## NbO₂ (Pa3̄, cubic)
HSE06 results
remark: doubtful: it includes the strain energy of another functional's geometry
formation energy: -2.39 eV/atom
experimental value: NbO2 (I41/a): formation enthalpy = -796.2 kJ/mol (298 K)

## Co₂Fe₁₃ (C2/m, monoclinic)
PBEsol results
magnetic moment: 2.24 μB/atom

## C₉H₅N (P1̄, triclinic)
r2SCAN+rVV10 results
calculated band gap: 3.06 eV

## BeCdPb₂S₄ (P3m1, trigonal), on the lattice of Pb2CdBeSe4
r2SCAN results
hole mass (harmonic mean over directions): 1.951 m_e

## HfS₆Zr₂ (P3̄1m, trigonal)
r2SCAN+D3(BJ) results
elastic constant C33: 38.62 GPa
elastic constant C44: 10.27 GPa
Poisson's ratio (Hill average): 0.221

## AsBCaO₅ (P3₁21, trigonal)
LAK results
calculated smallest direct gap: 4.067 eV

## AuSbSe (C2/m, monoclinic), at 2 GPa
r2SCAN results
density of states within about 0.2 eV of the Fermi level: 0.225 states/eV per atom

## BiOF (R-3m), at 3 GPa
HSE06 results
volume: 15.0 Å³/atom
experimental value: BiOF (P4/nmm) at ambient pressure: volume = 14.57 Å³/atom (diffraction)